Computed values

DFT (PBEsol) run on GaInP₂ (space group P3m1), +1.5% shear, axes [112̄0] and [11̄00] (remark: without LO-TO splitting) finished: highest optical phonon frequency at Γ = 353 1/cm; vs experimental value: unstrained GaInP2 (alloy, F-43m): highest zone-centre phonon 372 cm⁻¹ (infrared transmission)
GFN1-xTB (tight binding) run on Al2PAs (space group R3m), +1.2% biaxial strain in the (0001) plane (remark: without LO-TO splitting) finished: highest optical phonon frequency at Γ = 389 1/cm
r2SCAN meta-GGA run on ThCN (space group C2/m), +2% (100) biaxial strain (remark: without LO-TO splitting) finished: highest optical phonon frequency at Γ = 1894 1/cm
SevenNet-0 (machine-learned potential) run on SnTiSi₂O₈ (space group P4̄m2) (remark: without LO-TO splitting) finished: highest optical phonon frequency at Γ = 1128 1/cm
PET-MAD-S 1.6 (machine-learned potential) run on anti-CdI2-type silver(I) oxide, +4.5% (0001) biaxial strain (remark: without LO-TO splitting) finished: highest optical phonon frequency at Γ = 303 1/cm; vs experimental value: unstrained Ag2O (Pn-3m): highest zone-centre phonon 540 cm⁻¹ (powder, 300 K, far-infrared absorption)
WC run on ilmenite-type lithium niobate (remark: without LO-TO splitting) finished: highest optical phonon frequency at Γ = 769 1/cm; vs experimental value: highest zone-centre phonon 738 cm⁻¹ (powder, Raman scattering)
DFT (PBE) run on BiZnK₄As (space group R3m), +1% (101̄0) biaxial strain (remark: without LO-TO splitting) finished: highest optical phonon frequency at Γ = 282 1/cm
PET-OMat-S (machine-learned potential) run on HgMn₂Si (space group P4/mmm) (remark: without LO-TO splitting) finished: highest optical phonon frequency at Γ = 313 1/cm
PET-MAD-S 1.6 (machine-learned potential) run on SnGeO₄ (space group P2₁/c), +1.6% (001) biaxial strain (remark: without LO-TO splitting) finished: highest optical phonon frequency at Γ = 698 1/cm
DFT (PBE) run on Al₃Pt (space group P4/mmm), at the lattice parameters of CuAl₃ (remark: without LO-TO splitting) finished: highest optical phonon frequency at Γ = 318 1/cm
DFT (PBEsol) run on RuCu (space group P-6m2) (remark: without LO-TO splitting) finished: highest optical phonon frequency at Γ = 263 1/cm
PET-MAD-S 1.6 (machine-learned potential) run on RuWC (space group R3m) (remark: without LO-TO splitting) finished: highest optical phonon frequency at Γ = 560 1/cm
SevenNet-l3i5 (machine-learned potential) run on In2SnO5 (space group Pnma) (remark: without LO-TO splitting) finished: highest optical phonon frequency at Γ = 820 1/cm
PET-MAD-S 1.6 (machine-learned potential) run on RuHfN₂ (space group P6̄m2) (remark: without LO-TO splitting) finished: highest optical phonon frequency at Γ = 650 1/cm
PET-OMat-S (machine-learned potential) run on ZnCdSe₂ (space group P6₃mc), +3% (0001) biaxial strain (remark: without LO-TO splitting) finished: highest optical phonon frequency at Γ = 215 1/cm
DFT (PBEsol) run on AlGa₂InO₆ (space group R3) (remark: without LO-TO splitting) finished: highest optical phonon frequency at Γ = 662 1/cm
PET-MAD-S 1.6 (machine-learned potential) run on SrBaF₄ (space group P4/mmm) (remark: without LO-TO splitting) finished: highest optical phonon frequency at Γ = 339 1/cm
DFT (PBE) run on w-BN (space group P63mc), +1.5% biaxial strain in the (0001) plane, other dimensions held (remark: without LO-TO splitting) finished: highest optical phonon frequency at Γ = 1091 1/cm; vs experimental value: unstrained BN (hexagonal, AA' stacking, P63/mmc): highest zone-centre phonon 1366 cm⁻¹ (Raman spectroscopy)
r2SCAN meta-GGA run on tin diselenide, two-dimensional crystal, ε_biax = +2.4% in plane (remark: without LO-TO splitting) finished: highest optical phonon frequency at Γ = 249 1/cm
PBE+D3(BJ) run on Ga₃InSe₂S₂ (space group P3m1) (remark: without LO-TO splitting) finished: highest optical phonon frequency at Γ = 320 1/cm
PET-OMat-S (machine-learned potential) run on InB₃N₂As₂ (space group R3m) (remark: without LO-TO splitting) finished: highest optical phonon frequency at Γ = 963 1/cm
EAM (force field) run on purple plague (AuAl₂) (space group Fm3̄m), uniaxial strain ε = +0.75% along [001] (remark: without LO-TO splitting) finished: highest optical phonon frequency at Γ = 194 1/cm
MACE-MPA-0 (machine-learned potential) run on In2GaSb3 (space group Cm) (remark: without LO-TO splitting) finished: highest optical phonon frequency at Γ = 193 1/cm
PET-MAD-S 1.6 (machine-learned potential) run on In5TlBi6 (space group P-4m2) (remark: without LO-TO splitting) finished: highest optical phonon frequency at Γ = 122 1/cm
PBE+D3(BJ) run on 2H-tungsten diselenide, -1% (0001) biaxial strain (remark: without LO-TO splitting) finished: highest optical phonon frequency at Γ = 310 1/cm; vs experimental value: unstrained WSe2 (P63/mmc): highest zone-centre phonon 310 cm⁻¹ (resonant Raman scattering)
MACE-MPA-0 (machine-learned potential) run on Pb2HfTiO6 (space group R3m) (remark: without LO-TO splitting) finished: highest optical phonon frequency at Γ = 766 1/cm
DFT (PBE) run on zinc-blende GaN (space group F-43m), +0.75% uniaxial strain along [111] (remark: without LO-TO splitting) finished: highest optical phonon frequency at Γ = 512 1/cm; vs experimental value: unstrained GaN (F-43m): highest zone-centre phonon 552 cm⁻¹
PET-OMat-S (machine-learned potential) run on manganese selenide (space group P6₃/mmc), uniaxial strain ε = +0.5% along [0001] (remark: without LO-TO splitting) finished: highest optical phonon frequency at Γ = 186 1/cm
r2SCAN meta-GGA run on Cd₂HgSTe₂ (space group P3m1) (remark: without LO-TO splitting) finished: highest optical phonon frequency at Γ = 259 1/cm
Stillinger-Weber (force field) run on HgCd4S3Se2 (space group R3m) (remark: without LO-TO splitting) finished: highest optical phonon frequency at Γ = 370 1/cm
vdW-DF-cx run on carbon (space group Fd3̄m), uniaxial strain ε = -1% along [001] (remark: without LO-TO splitting) finished: highest optical phonon frequency at Γ = 1324 1/cm; vs experimental value: unstrained C (diamond, Fd-3m): highest zone-centre phonon 1332 cm⁻¹ (single crystal, T2g, Raman)
PET-OMAD-S (machine-learned potential) run on PtRh (space group R3̄m), +2.4% shear, axes [11̄00] and [112̄0] (remark: without LO-TO splitting) finished: highest optical phonon frequency at Γ = 225 1/cm